Formula; Space group; Case; experiment; Theory; Remark; Result
Sn2GeTeSe3; P1; -; -; HSE; -; average DOS within approximately ±0.4 eV of the Fermi level 0.291 states/eV per atom
BaSrMnO₄; I4mm, #107; -; -; HISS; -; magnetic moment per atom 0.00 Bohr magnetons per atom
V2TaNbO8; Cmm2; no spin; -; r²SCAN; -; V/N 10.7 A^3/atom
CaPt₂ZnGa; P4/nmm, #129; -; -; PET-OMat-S (machine-learned potential); without LO-TO splitting; highest Γ-point phonon frequency 248 cm-1
VHf₃S₄Te₄; P3m1, #156; strained +3.6% in shear between [11-20] and [0001]; -; LDA; -; magnetic moment per atom 0.07 Bohr magnetons per atom
Hf₃Cr₅; Cmmm, #65; -; -; PET-OMat-S (machine-learned potential); without LO-TO splitting; highest Γ-point phonon frequency 241 cm-1
zinc-blende boron nitride; -; ε_biax = -2% in the (111) plane; "unstrained BN (F-43m): electronic permittivity 4.5; unstrained BN (cubic, F-43m): refractive index 2.12; unstrained BN (hexagonal layered (hBN), P63/mmc): size of the birefringence 0.9 (single crystal, at 250 nm, optically negative, imaging spectroscopic ellipsometry)"; GGA-PBEsol; -; "lowest optical phonon frequency at Γ (imaginary shown as negative) 1056 cm-1; mean clamped-ion dielectric constant 4.602; long-wavelength index of refraction (isotropic average) 2.145; Δn (ne − no) 0.032"
SrAg₄Zn; P-6m2, #187; ε_biax = +2% in the (0001) plane; -; LDA; -; "E_strain 5.731 meV/atom; mean in-plane normal stress in the tension-positive convention 2.308 GPa"
RuPtCoAl3; P4mm; +3% biaxial strain in the (001) plane; -; GGA-PBEsol; -; strain perpendicular to the (001) plane -2.013 %
AuSbS2; Pnma; at 3 GPa; -; HSE; -; calculated energy gap 1.47 eV
Nb3Te; Pm-3n; -; -; GGA-PBEsol; -; average DOS within approximately ±0.2 eV of the Fermi level 0.520 states/eV per atom
CoPtIr2Ge2Si6; Pm; -2% biaxial strain in the (001) plane; -; MACE-MPA-0 (machine-learned potential); -; V/N 15.5 A^3/atom
Ta₄Mo₂C₃; P3m1, #156; at the lattice parameters of Ta₄Cr₂C₃; -; HISS+SOC; -; calculated energy gap 0.00 eV
Np₃Te₄; I-43d, #220; -; volume 29.71 Å³/atom (diffraction); LDA; -; V/N 26.4 A^3/atom
ZrScGa4; P6/mmm; -; -; r²SCAN; -; V/N 17.4 A^3/atom
PdSe (palladium(II) selenide); P6₃mc, #186; -; PdSe (P42/mbc): volume 19.50 Å³/atom (153 K, diffraction); vdW-DF2; -; V/N 26.0 A^3/atom
C₃₄H₄₂N₆NiS₄; P-1, #2; pressure: 3 GPa; C34H42N6NiS4 (P-1) at ambient pressure: volume 10.96 Å³/atom (296 K, diffraction); rVV10; doubtful: the cell isn't fully relaxed; V/N 8.5 A^3/atom
CuAlSiO₄; I-4, #82; -; -; SevenNet-0+D3(BJ) (machine-learned potential); -; enthalpy of formation -2.28 eV/atom
MgNa₂SnS₄; I-4, #82; -; -; LDA; -; V/N 23.8 A^3/atom
Sc5PtAg4; P4/mmm; -; -; GGA-PBEsol; -; bulk modulus K 101 GPa
W3SSe5; Cm; -; -; r²SCAN+D3(BJ); -; harmonic average of the effective mass of holes over crystal directions 0.792 mₑ
Ga3B5N6Sb2; Pm; -; -; rev-vdW-DF2; -; enthalpy of formation -0.05 eV/atom
LaMnAl₆; P4/mmm, #123; at the lattice parameters of SrMnAl₆; -; LDA; -; "average DOS within approximately ±0.2 eV of the Fermi level 0.621 states/eV per atom; spin polarization around the Fermi energy -35.42 %; largest atomic spin magnetic moment 2.050 Bohr magnetons; MCA energy (positive for easy-axis anisotropy) -0.010 meV/atom; magnetocrystalline anisotropy energy per unit volume (positive values favor an easy axis) -0.088 MJ/m³; orbital moment of the most magnetic element 0.049 Bohr magnetons"
Ir₃CuAl₃; R3m, #160; ε_biax = -2.4% in the (10-10) plane; -; MACE-MPA-0 (machine-learned potential); -; V/N 14.0 A^3/atom
ScFe6Ge4; R-3m; spins 120° order; -; r²SCAN; -; calculated energy gap 0.00 eV
FeGaAl; I4mm, #107; -; -; WC; without LO-TO splitting; highest Γ-point phonon frequency 378 cm-1
MnTiF6; P-1; -; -; HSE12s; -; magnetic moment per atom 0.00 Bohr magnetons per atom
MgGa₂SnN₄; Pmm2, #25; uniaxial strain ∥ [010]: -1.2%; -; r²SCAN; -; "E_strain 1.328 meV/atom; stress along the uniaxial loading direction (positive for tension) -2.686 GPa"
Al₄PAsBiSb; Pm, #6; -; -; mBJ; -; harmonic average of the effective mass of holes over crystal directions 0.216 mₑ
Co₂NbGe₂; I4/mmm, #139; -; -; PET-OMat-S (machine-learned potential); -; "elastic modulus C44 51.93 GPa; VRH Poisson's ratio 0.341; speed of sound (longitudinal, polycrystalline) 5.494 km/s; vt (polycrystal) 2.699 km/s; Debye temperature ΘD from the average sound velocity 373.6 K"
IrAsTe; Pca2₁, #29; -; -; r²SCAN; -; calculated energy gap 0.97 eV
RbMgNaTe2; I-4m2; -; -; AM05; -; bulk modulus K 15 GPa